DFT results

* triclinic Mo2AlGe3 (P1, No. 1): r2SCAN calculated band-gap energy 0.0 eV
* orthorhombic Ni3(AsO4)2 (Cmce, No. 64): r2SCAN+U+rVV10 calculated band-gap energy 3.0 eV
* RaSr2O3 (P-3m1): HSE06 calculated band-gap energy 4.0 eV
* CaSnO3 (R-3): HSE06 calculated band-gap energy 4.8 eV; vs experimental value: band gap 4.4 eV (powder, optical absorption)
* monoclinic BeSn7Nb8O28 (C2, No. 5), without spin polarization: r2SCANh calculated band-gap energy 2.9 eV
* tetragonal Cu2ZnSnS4 (I-4, No. 82): HSE06 calculated band-gap energy 1.3 eV
* triclinic Cd4Te6O13Cl6 (P-1, No. 2): HSE06 calculated band-gap energy 4.7 eV
* AgMgGaSe3 (C2221), start: r²SCAN: GW (G0W0 from r2SCAN) calculated band-gap energy 2.3 eV
* orthorhombic Hg3Zn2TeS4 (Imm2, No. 44): HSE06 calculated band-gap energy 0.3 eV
* orthorhombic SrMgO2 (Pnma, No. 62): HSE06 calculated band-gap energy 4.7 eV
* orthorhombic Sr3Hg3Sn2 (Cmcm, No. 63): r2SCAN calculated band-gap energy 0.0 eV
* roterbärite (BiCuPdSe3): HSE06 calculated band-gap energy 1.0 eV